Computed values

Q: What does r2SCAN give for hexagonal Ta4Al3 (space group P6/mmm)?
A: The ΔE_f is -0.26 eV atom⁻¹.

Task: estimate the PBEsol, at 300 K with vibrations result for RbNaCdTe2 (space group I-4m2).
Answer: PBEsol volume at room temperature including vibrational effects 34.70 Å3/atom

Q: What does HSE06 give for tetragonal K2NaIF2 (space group P4/mmm)?
A: The theoretical bandgap energy is 5.26 eV.

Q: What does HSE06 under pressure (with r2SCAN's cells and pressures) give for YZnPO (space group R-3m)?
A: The derivative of the HSE06 energy gap with respect to ln V is -1.47 eV and the derivative of the minimum direct HSE06 bandgap with respect to ln V is -1.61 eV.

Task: estimate the a learned potential, on a structure that the potential relaxed and DFT didn't result for orthorhombic Cs2La4BrCl13 (space group Cmcm).
Answer: MLIP-relaxed volume (no DFT relaxation) 29.93 Å3/atom, formation energy from a machine-learning potential on its own relaxed structure without DFT relaxation -2.635 eV atom⁻¹ and ΔE_MLIP vs. competing phases (MLIP-relaxed, not DFT-relaxed) 57 meV/atom

Task: estimate the HSE06 result for tetragonal NaAgO (space group I4/mmm).
Answer: theoretical E_g^dir 2.65 eV

Q: What does DD-r2SCANH with spin-orbit coupling give for cubic KSrCeBiO6 (space group F-43m)?
A: The bandgap difference (lowest direct − fundamental, DD-r2SCANH) is 0.05 eV.

Task: estimate the PBE result for orthorhombic Bi2Te3 (space group Fddd).
Answer: crystallographic density D_x 7.02 g/cm³, energy above the convex hull of competing phases 161 meV/atom, cohesive energy 2.54 eV atom⁻¹ and D(E_F) 0.39 per eV per atom
In experiments on Bi2Te3 (R-3m), the cohesive energy is 2.34 eV per atom (heats of formation). In experiments on Bi2Te3 (tetradymite structure, R-3m), the density is 7.86 g/cm³ (from X-ray cell).

Task: estimate the r2SCAN result for NaAlS2 (space group Pna21).
Answer: crystallographic density D_x 2.07 g/cm³, energy above the convex hull of competing phases 7 meV/atom and cohesive energy 4.06 eV atom⁻¹

Task: estimate the r2SCAN result for tetragonal ScMn4Al8 (space group I4/mmm).
Answer: volume 15.5 Å3/atom
Experiment gives it a volume of 14.99 Å³/atom (diffraction).

Q: What does r2SCAN+U give for spinel Co2TiO4 (space group Fd-3m)?
A: The theoretical bandgap energy is 2.36 eV.

Q: What does HSE06 give for hexagonal Na6MgO4 (space group P6_3mc)?
A: The theoretical E_g^dir is 3.75 eV.

Q: What does r2SCAN+U give for rhombohedral Na4NiOF4 (space group R3m)?
A: The energy above the convex hull of competing phases is 70 meV/atom.

Task: estimate the HSE06 result for monoclinic LaAuO3 (space group C2/m).
Answer: theoretical E_g^dir 3.65 eV, crystallographic density D_x 8.35 g/cm³ and energy above the convex hull of competing phases 30 meV/atom

Q: What does r2SCAN+U give for tetragonal CsFeF4 (space group P4/mmm)?
A: The volume is 17.0 Å3/atom.

Q: What does r2SCAN+U give for monoclinic CuV2O6 (space group P2_1/c)?
A: The largest local moment is 0.62 μB, the magnetisation μ_0M is 0.00 T and the energetic preference for ferromagnetism over the lowest-lying alternative ordering is -66 meV per magnetic atom.
Experimentally, CuV2O6 (triclinic, P-1) has an ordered moment of 0.72 μB (for Cu, 0 K, powder neutron diffraction with NMR extrapolation).